formula & symmetry & case & measured & theory & remark & result \\
\hline
hexagonal Cu1 Nb1 Zn1 & P-6m2 & - & - & r²SCAN & - & density 8.531 g/cm3; mean distance to the closest neighbouring atom 2.556 Å; unit-cell edge length a 4.246 Å; c-axis length 2.765 Å; mean bond length between the Cu site and its 11 nearest neighbours 2.707 Å \\
wurtzite CdSe & P63mc & +2% equibiaxial strain in (10-10), other strain components zero & - & r²SCAN & - & mean distance to the closest neighbouring atom 2.687 Å; shortest Cd–X distance (X in the first shell) 2.687 Å; longest Cd–X distance (X = first-shell neighbor) 2.703 Å \\
orthorhombic Al1 As3 In2 & C2221 & - & - & GGA-PBEsol & - & lowest q = 0 optical phonon frequency ν_opt (minus sign if imaginary) 48.67 cm-1; lattice thermal conductivity at 300 K, averaged over x, y and z 12.04 W/m-K; mean phonon thermal conductivity κph at 300 K, excluding phonon-isotope scattering 12.06 W/m-K \\
monoclinic Mo1 S4 Zr1 & Pm & - & - & r²SCAN+D3(BJ) & - & shortest Mo–X distance (X in the first shell) 2.424 Å; longest Mo–X distance (X = first-shell neighbor) 2.454 Å \\
orthorhombic Cs2 Ge1 P2 & Ibam & (100)-plane biaxial strain: -1.2% & - & HSE & - & calculated smallest direct gap 2.404 eV; E_strain 1.696 meV/atom; direction-averaged in-plane stress σip (positive for tension) -0.665 GPa \\
monoclinic I1 P1 S1 & C2/m & - & - & r²SCAN+D3(BJ) & - & lowest q = 0 optical phonon frequency ν_opt (minus sign if imaginary) -172.0 cm-1 \\
tetragonal B3 In2 N5 & I-4m2 & - & - & r²SCAN & - & electron effective mass m* 0.23 m_e \\
rhombohedral Al1 Au1 S2 & R-3m & - & - & rev-vdW-DF2 & - & directionally averaged hole effective mass (harmonic mean) 0.627 m_e; GH 29.83 GPa; Hill Young's modulus EH 79.85 GPa; C11 113.5 GPa; C12 36.30 GPa \\
rhombohedral Te1 Zn1 & R3m & - & Te1 Zn1 (F-43m): volume 28.22 Å³/atom (diffraction) & r²SCAN+D4 & - & atomic volume 28.2 Å3/atom \\
cubic Ga1 Hf1 Li1 Pd1 & F-43m & - & - & r²SCAN & - & formation energy -0.64 eV atom⁻¹ \\
Mg5SSe4 & I4/mmm & +0.75% biaxial strain in the (001) plane & - & PET-OMat-S (machine-learned potential) & - & E_strain 0.922 meV/atom; direction-averaged in-plane stress σip (positive for tension) 0.955 GPa \\
Sn6S5Se & C2/m & - & - & GGA-PBEsol & - & bulk modulus K 60 GPa \\
ferroelectric LiNbO3 & R3c & -1% biaxial strain in the (11-20) plane & unstrained LiNbO3 (R3c): a = 5.151, c = 13.869 Å (293 K, diffraction), density 4.648 g/cm³ (single crystal, 298 K, congruent composition, Li/Nb = 0.940) & HSE & - & c-axis length 13.71 Å; density 4.729 g/cm3; mean distance to the closest neighbouring atom 1.899 Å; shortest Li–X distance (X in the first shell) 2.035 Å; longest Li–X distance (X = first-shell neighbor) 2.254 Å; perpendicular strain ε⊥ along the (11-20) normal 0.627 % \\
1T-VS2 & - & uniaxial strain ε = +1.2% along [11-20] & - & HSE06+D3(BJ) & - & max. atomic spin moment ms 1.141 Bohr magnetons; E_strain 1.252 meV/atom; tension-positive uniaxial stress 1.945 GPa \\
monoclinic La1 O3 Y1 & C2/m & - & - & MACE-MPA-0+D3(BJ) (machine-learned potential) & doubtful: the cell and its end members may not have kept one structure & E_mix (ref. Y2O3 and La2O3, both C2/m) 23.59 meV/atom \\
Mg3Pt2AuGa3 & P-62m & - & - & PET-MAD-S 1.6 (machine-learned potential) & doubtful: it relaxed to a cell whose proportions differ from the given one's by over 8% & bulk modulus K 90 GPa \\